Simulation summary

Al1 Cu2 Ni1(1 1 1) slab (space group P4/mmm, tetragonal), spin-unpolarized; r²SCAN; surface energy 1.64 J/m2
Ge1 O32 Sr23 Zr4(1 1 0) slab (space group Cm, monoclinic); r²SCAN (remark: may be polar); surface energy 0.66 J/m2
Co2 N3 W1(3 1 0) slab (space group Cmc21, orthorhombic); r²SCAN; surface energy 1.33 J/m2
As1 P6 (space group P2, monoclinic); vdW-DF3-opt2; energy above competing phases 39 meV/atom
Sc2IrO6 (space group P42/mnm); HSE; calculated least direct gap 1.58 eV
Bi1 In2 Te4 (space group I4/m, tetragonal); HSE; calculated band gap 0.95 eV
Ca2 O4 Si1 (space group R-3, rhombohedral); r²SCAN; volume 14.2 Å³/atom; vs measured: Ca2 O4 Si1 (P21/c): volume = 12.36 Å³/atom (diffraction)
Cd2 Hg1 Te3 (space group Cc, monoclinic); r²SCAN+rVV10; energy of formation -0.39 eV/atom
double perovskite Ba2MgWO6 (space group Fm-3m, cubic); r²SCAN; hole self-trapping energy 0.47 eV; depth of the self-trapped hole's level 1.61 eV
Cs2 Sn1 Te3 (space group Cmce, orthorhombic); r²SCAN+rVV10, with faces that a learned potential relaxed and DFT didn't; formation energy of a 5 nm particle, from slabs that a learned potential relaxed and DFT didn't -0.782 eV per atom
β-Ga2Se3; HSE; calculated band gap 2.11 eV; vs measured: band gap = 1.96 eV (β, 300 K, indirect, electroabsorption)
As1 O5 Sb1(0 1 0) slab (space group P212121, orthorhombic); HSE06, with the vacuum from r²SCAN+rVV10; ionisation energy by HSE06 10.74 eV; electron affinity by HSE06 at the most stable face 6.65 eV
Br2 Cd4 S3 (space group I-4m2, tetragonal); r²SCAN+rVV10; net moment 0.00 μB/atom
C1 O3 Ra1 (space group P21/m, monoclinic); r²SCAN+rVV10; volume 16.6 Å³/atom
Lu2 O7 Si2 (space group P41212, tetragonal); r²SCAN; energy of formation -3.48 eV/atom
Cs1 O2 Sc1(0 0 1) slab (space group P4/nmm, tetragonal); r²SCAN; ionization energy 2.99 eV